DFT results

Q: What does r²SCAN give for RhGeP (Pmn21, orthorhombic)?
A: The ΔH_f is -0.51 eV per atom.

Q: What does r²SCAN+rVV10 give for Ti28CsB32O8N8 (P3m1, trigonal)?
A: The ΔH_f is -1.61 eV per atom.

Q: What does rev-vdW-DF2 give for titanium niobium molybdenum telluride (TiNb4Mo3Te) (P4/nmm, tetragonal)?
A: The magnetic moment is 0.00 Bohr magnetons per atom.

Q: What does r²SCAN give for Ba3In2WO9 (P-3m1)?
A: The magnetic moment is 0.00 Bohr magnetons per atom.

Q: What does r²SCAN give for the (0 1 0) surface plane of thorium iridium arsenide (ThIr2As) (Cmcm, orthorhombic) (remark: on the Th side of (010), C next to Th, H to Ir)?
A: The r²SCAN co-adsorption energy of adjacent CH4 fragments is -0.18 eV.

Q: What does r²SCAN give for LaNiO3 (Pnma)?
A: The ΔH_f is -2.49 eV per atom.

Q: What does r²SCAN+rVV10 give for Hf5Sc17CsSe24S12 (P2/m, monoclinic) (temperature: 1200, phases: crystal)?
A: The AIMD crystal volume at 1200 K is 27.86 Å³/atom.

Q: What does perturbation theory for the dielectric response (r²SCAN) give for lutetium bismuth sulfide (Lu5Bi3S12) (P21/m, monoclinic)?
A: The clamped-ion dielectric constant ε_∞ for polaron modeling is 7.16.

Task: estimate the r²SCAN, without spin-orbit coupling, over all directions result for MgBeS2 (I-42d).
Answer: CBM effective mass 0.42 m₀

Q: What does an estimate of Ce³⁺'s light (PBEsol ΔSCF and a learned potential's force constants, scaled to measurement) give for KGdC2O6 (C2/c, monoclinic) (remark: in a strongly distorted host)?
A: The estimated Ce³⁺ 5d–4f photoluminescence (PL) energy is 3.48 eV.

Q: What does r²SCAN give for the point defect H_i in CoRh2 intermetallic (P-62m, hexagonal)?
A: The change in total magnetic moment of the cell on adding one H atom is -0.01 μB and the total moment difference M_tot(host) − M_tot(host + one H atom) is 0.01 μB.

Q: What does r²SCAN+U give for Bi3Ni2CoO8 (Pmc21)?
A: The maximum local magnetic moment is 2.70 μB, the magnetisation μ_0M is 0.00 T and the min(E_non-FM) − E_FM is -109 meV per magnetic atom.